[r2SCAN+D4] Ba₂BiSbO₅ [No. 4]: average volume per atom = 18 Å³/atom
[GGA-PBEsol] InGaAlSb3 [P3m1]: elastic stiffness coefficient c44 = 23.00 GPa, Voigt-Reuss-Hill Poisson ratio ν_VRH = 0.276, estimated Vickers hardness (empirical correlation) = 3.852 GPa, longitudinal sound speed in the polycrystalline material = 3.985 km/s, speed of sound (shear waves, polycrystal) = 2.216 km/s, Debye temperature (elastic) = 234.6 K
[r²SCAN] Y3AlIn2O9 [Cc]: D_calc = 5.615 g/cm^3, nearest-neighbor distance averaged over all atoms = 2.027 Å, lattice parameter a = 10.65 Å, cell parameter along the b axis = 6.150 Å, unit-cell edge length c = 12.06 Å, β angle of the conventional unit cell = 91.03 deg
[MS2] Na₂LaBiTe₄ [No. 10]: ΔHf = -1.0 eV atom⁻¹
[r²SCAN] ScIn2AlN4 [Amm2], at 8 GPa: largest Sc–ligand distance in the first coordination shell = 2.078 Å, relative volume change = -4.612 %
[r2SCAN+D4] Zn₂AlIn₃O₈ [No. 166]: average volume per atom = 12 Å³/atom
[MACE-MPA-0 (machine-learned potential)] Ge₇Si₃ [No. 160]: elastic stiffness coefficient c44 = 37.51 GPa, Voigt-Reuss-Hill Poisson ratio ν_VRH = 0.262, estimated Vickers hardness (empirical correlation) = 6.482 GPa, longitudinal sound speed in the polycrystalline material = 5.505 km/s, speed of sound (shear waves, polycrystal) = 3.125 km/s, Debye temperature (elastic) = 367.0 K
[HSE] Ti2CSi [P63/mmc], +0.5% biaxial strain in the (0001) plane: softest optical mode frequency at q = 0 (negative if unstable) = 122.8 1/cm
[r²SCAN] ZnAl₂HfO₆ [No. 146]: softest optical mode frequency at q = 0 (negative if unstable) = 132.2 1/cm, average high-frequency dielectric constant = 3.827, long-wavelength index of refraction (isotropic average) = 1.956, extraordinary minus ordinary refractive index = -0.063
[LDA] LiFeF₆ [No. 148]: largest on-site spin moment = 2.274 μ_B
[GGA-PBEsol] Na₄AgI₅ [No. 71]: harmonic mean of the directional hole effective masses = 1.181 m_0, polycrystalline shear modulus in the Voigt-Reuss-Hill approximation = 9.48 GPa, Hill Young's modulus EH = 24.65 GPa, Voigt-Reuss-Hill Poisson ratio ν_VRH = 0.301, longitudinal sound speed in the polycrystalline material = 2.745 km/s
[WC] La₄Cu₂O [No. 139]: ΔHf = -0.8 eV atom⁻¹
[GGA-PBEsol] Pt2Ge [I4/mmm]: softest optical mode frequency at q = 0 (negative if unstable) = 107.9 1/cm
[r2SCAN+D3(BJ)] F [Fmmm], at 1 GPa (remark: doubtful: two programs disagree under rVV10): calculated smallest valence-to-conduction band gap at the same k-point = 3.186 eV
[WC] zinc blende magnesium telluride: average volume per atom = 33 Å³/atom; vs measured: MgTe (P63mc): volume = 32.42 Å³/atom (diffraction)
[LDA] ScMnPb [No. 194] (remark: doubtful: it includes the strain energy of another functional's geometry): formation energy referenced to the P63/mmc phases of Sc₂Pb and Mn₂Pb = -139.1 meV per atom
[LDA] BiGaO2S [P4mm]: Debye temperature (elastic) = 334.0 K
[GGA-PBEsol] YLu₃Zr₂P₆ [No. 38]: softest optical mode frequency at q = 0 (negative if unstable) = 80.58 1/cm
[optB88-vdW] V₂NAs [No. 194]: average volume per atom = 12 Å³/atom
[SevenNet-l3i5 (machine-learned potential)] Ca₂Pt₃Sn [No. 166]: softest optical mode frequency at q = 0 (negative if unstable) = 43.66 1/cm
[HSE] InGa₂AlSb₄ [No. 38]: average volume per atom = 31 Å³/atom
[PET-OMAD-S (machine-learned potential)] InY4Zn2Al [R-3m]: elastic stiffness coefficient c44 = 25.15 GPa, Voigt-Reuss-Hill Poisson ratio ν_VRH = 0.293, longitudinal sound speed in the polycrystalline material = 4.185 km/s, speed of sound (shear waves, polycrystal) = 2.264 km/s, Debye temperature (elastic) = 264.2 K
[SevenNet-l3i5 (machine-learned potential)] InSnSb [No. 156]: average volume per atom = 31 Å³/atom
[GGA-PBEsol] Rb4Br3I [Cmmm]: static k value = 6
[PET-MAD-S 1.6 (machine-learned potential)] Ga₄In₂As₅Sb [No. 156]: ΔHf = -0.3 eV atom⁻¹
[BEEF-vdW] Sn4Te5Se3 [P3m1]: average volume per atom = 30 Å³/atom
[optB88-vdW] LiAuH₂ [No. 166]: elastic stiffness coefficient c13 = 20.48 GPa, elastic stiffness coefficient c33 = 100.4 GPa, elastic stiffness coefficient c44 = 20.33 GPa, Voigt-Reuss-Hill Poisson ratio ν_VRH = 0.261, longitudinal sound speed in the polycrystalline material = 2.987 km/s, speed of sound (shear waves, polycrystal) = 1.699 km/s
[r²SCAN] SrZn3Ag2 [P6/mmm], on the lattice of SrAu3Ag2: near-Fermi-level density of states (DOS, window half-width ≈ 0.2 eV) = 0.447 states/eV per atom, free-carrier plasma energy averaged over all directions = 6.361 eV, intraband plasma frequency ωp (E ∥ ab) = 6.050 eV, Drude plasma energy ħω_p along the c axis = 6.941 eV, direction-averaged ρλ = 11.99 10⁻¹⁶ Ω m², bulk resistivity × MFP, basal plane = 12.52 10⁻¹⁶ Ω m²
[r²SCAN] Ti3Ta3C2N4 [P3m1], on the lattice of Ti3V3C2N4: near-Fermi-level density of states (DOS, window half-width ≈ 0.4 eV) = 0.314 states/eV per atom
[r²SCAN] Na₂NiSnTe₄ [No. 82] (remark: doubtful: the gap is so narrow that the bands may be crossed or inverted): calculated energy gap = 0.1 eV
[r²SCAN] InAl5GaP4Sb3 [Cm]: electron effective mass m* = 0.33 m_0
[PET-OMat-S (machine-learned potential)] Nb₃Ge₂Sn [No. 156]: elastic stiffness coefficient c11 = 103.5 GPa, elastic stiffness coefficient c12 = 99.50 GPa, elastic stiffness coefficient c13 = 72.17 GPa, elastic stiffness coefficient c33 = 93.88 GPa, elastic stiffness coefficient c44 = 15.84 GPa